Simulation summary

Compound & Space group & Functional & Formation energy [eV per atom] & measured \\
\hline
hexagonal titanium tantalum carbide (Ti$_{2}$TaC$_{2}$) & P6$_{3}$/mmc & DFT (r2SCAN) & -0.78 & - \\
orthorhombic scandium nickel germanide (ScNi$_{2}$Ge) & Cmcm & DFT (r2SCAN) & -0.59 & - \\
orthorhombic Ni$_{2}$NbO$_{3}$F$_{3}$ & Pmn2$_{1}$ & r2SCAN+U & -2.46 & - \\
CeB2 & P6/mmm & DFT (r2SCAN) & -0.53 & - \\
tetragonal Ba$_{2}$CoSbO$_{6}$ & P4/mmm & DFT (r2SCAN) & -2.19 & - \\
tetragonal Na$_{4}$OCl$_{2}$ & I4/mmm & r2SCAN+rVV10 & -1.59 & - \\
Re3OsN & P-3m1 & DFT (r2SCAN) & -0.07 & - \\
Cs2ZnMnF6 & Fm-3m & DFT (r2SCAN) & -2.87 & - \\
rhombohedral LuBi(BO$_{3}$)$_{2}$ & R$\bar{3}$ & DFT (r2SCAN) & -2.65 & - \\
tetragonal CuTeI & P4$_{1}$ & r2SCAN+rVV10 & -0.08 & - \\
hexagonal cesium gold phosphide (Cs$_{5}$AuP$_{2}$) & P6$_{3}$/mmc & r2SCAN+rVV10 & -0.49 & - \\
hexagonal Fe$_{6}$Ge$_{2}$P & P$\bar{6}$2m & DFT (r2SCAN) & -0.11 & - \\
Cs2KTiF6 & I4/mmm & DFT (r2SCAN) & -3.36 & - \\
monoclinic Fe(OH)$_{2}$F & Cc & r2SCAN+U & -1.60 & - \\
monoclinic AgCrP$_{2}$S$_{6}$ & P2/c & DFT (PBE) & -0.36 & - \\
cubic lithium nickel antimonide (LiNiSb) & F$\bar{4}$3m & DFT (r2SCAN) & -0.36 & - \\
rhombohedral BiI$_{3}$ & - & HSE06+D3 & -0.47 & formation enthalpy = -150 kJ/mol, or -0.39 eV per atom (at 298 K) \\
BaHg2Zn2 & I4/mmm & DFT (r2SCAN) & -0.33 & - \\
LiAgTe & P4/nmm & HSEsol & -0.66 & - \\
monoclinic potassium iron telluride (KFeTe$_{2}$) & C2/m & DFT (r2SCAN) & -0.62 & - \\
trigonal Ca$_{3}$ZnSi$_{5}$O$_{14}$ & P321 & hybrid DFT (HSE06) & -2.88 & - \\
tetragonal lithium manganese fluoride (Li$_{2}$MnF$_{6}$) & P4$_{2}$/mnm & r2SCAN+U & -2.90 & - \\
rhombohedral manganese hafnium telluride (MnHfTe$_{3}$) & R$\bar{3}$ & r2SCAN+rVV10 & -0.74 & - \\
rhombohedral cobalt gallium germanide (Co$_{7}$Ga$_{6}$Ge$_{2}$) & R$\bar{3}$m & DFT (r2SCAN) & -0.13 & - \\